KC2O2N5 (P21/c, No. 14) by r2SCAN meta-GGA → static permittivity 5.0
CuZn2GaTe4 (I-42m, No. 121) by HSEsol → static permittivity 10.5
Ga2Te3 (Cc, No. 9) by HSEsol → static permittivity 12.5
Ca2ZrO4 (Pbam, No. 55) by r2SCAN meta-GGA → static permittivity 18.6
Zn(IO3)2·H2O (P21/c, No. 14) by r2SCAN0 → static permittivity 8.0
monoclinic LaTaO4 (P21/c, No. 14) by HSE06 hybrid DFT → static permittivity 48.1 [expt.: static permittivity 21.2 (monoclinic P21/c, ceramic, 300 K, infrared reflectivity fit)]
SiSeS (P21/c) by B3LYP → static permittivity 3.3
YVO4 (I41/amd) by r2SCAN meta-GGA → static permittivity 11.2 [expt.: static permittivity 11.03 (polycrystal, microwave TE01δ resonator)]
Bi2Ga4O9 (Pbam, No. 55) by r2SCANh → static permittivity 17.6
BeGeP2 (I-42d, No. 122) by r2SCANh → static permittivity 10.2
hexagonal Li2O2 by HSE06 hybrid DFT → static permittivity 9.6
Mg4TeSe2S (Pmn21, No. 31) by r2SCANh → static permittivity 6.9